DFT results

Crystal  Space group  Case  Method  Result  lab value
CoLi₂GeO₄  P2/m  -  rigid-ion Morse (force field)  softest optical mode frequency at q = 0 (negative if unstable) -103.8 cm⁻¹  -
strontium zirconium titanium oxide Sr₃ZrTi₂O₉  P4/mmm  +3% biaxial strain in the (001) plane  rigid-ion Morse (force field)  volume 13.5 A^3/atom  -
tantalum niobium oxide TaNbO₅  P1  P1 order with 67% unlike pairs  SevenNet-l3i5 (machine-learned potential)  formation energy from the elements -2.68 eV/atom  -
Cd2SeTe  P3m1  -3% uniaxial strain along [1-100]  PET-OMAD-S (machine-learned potential)  volume 30.8 A^3/atom  -
Si4CGe3  Amm2  +3% uniaxial strain along [100], other dimensions held  GGA-PBEsol  average DOS within approximately ±0.2 eV of the Fermi level 0.136 states/eV per atom  -
Pd2GeSi  Pmn21  +1.5% uniaxial strain along [001]  SevenNet-0 (machine-learned potential)  volume 15.7 A^3/atom  -
CaMg₂N₂ (calcium magnesium nitride)  P3̄m1  -  PBE+D3(BJ)  calculated direct band gap 2.247 eV  band gap 3.2 eV (trigonal P-3m1, powder, 300 K, diffuse reflectance)
ZrHf₂SiO₈  I4̄m2  -0.75% biaxial strain in the (001) plane  PET-OMat-S (machine-learned potential)  total energy per atom referenced to zero strain 1.551 meV/atom; ⟨σ∥⟩ (tension positive) -2.683 GPa  -
rock-salt lanthanum monoselenide  Fm3̄m  -  GGA-PBE  volume 28.7 A^3/atom  volume 27.60 Å³/atom (diffraction)
vanadium technetium phosphide V₉Tc₄P  P6₃/mmc  -  GGA-PBE  largest single-site spin moment (m_max) 0.000 μB  -
1T-TiTe2  P-3m1  +2% biaxial strain in the (0001) plane  PBE+D3(BJ)  lattice parameter a 3.772 angstrom; unit cell dimension c 6.297 angstrom; volumetric mass density 6.484 g/cc; average nearest-neighbor distance 2.762 angstrom; shortest Te–neighbor distance in the first coordination shell 2.762 angstrom; first-shell Te bond distance (max.) 2.762 angstrom  unstrained TiTe2 (P-3m1): a = 3.777, c = 6.498 Å (diffraction structure refinement); unstrained TiTe2 (hexagonal, P-3m1): density 6.34 g/cm³
Ni5Cu3In4  P3m1  -2% uniaxial strain along [0001]  GGA-PBEsol  lattice parameter a 4.261 angstrom; unit cell dimension c 10.36 angstrom; volumetric mass density 9.618 g/cc; average nearest-neighbor distance 2.534 angstrom; shortest Ni–neighbor distance in the first coordination shell 2.522 angstrom; first-shell Ni bond distance (max.) 3.055 angstrom  -
lanthanum manganese silicide LaMnSi₂  Cmcm  -  LAK  net magnetization 0.83 Bohr magnetons per atom  net moment 0.45 μB/atom (extrapolated to infinite field, at 4.2 K, by magnetic measurements, on a polycrystal)
cesium niobium aluminum silicide Cs₃NbAl₂Si₃  P6̄2m  -  PET-OMat-S (machine-learned potential)  elastic modulus C44 9.22 GPa  -
cadmium cobalt nickel oxide Cd₃CoNiO₆  R3̄c  -  PBE+U  net magnetization 0.09 Bohr magnetons per atom  -
scandium indium aluminum nitride Sc₂In₂AlN₅  R3m  -1.5% uniaxial strain along [0001]  GGA-PBEsol  harmonic mean of the directional hole effective masses 0.608 m_0; total energy per atom referenced to zero strain 3.071 meV/atom; uniaxial stress σ (positive in tension) -5.663 GPa  -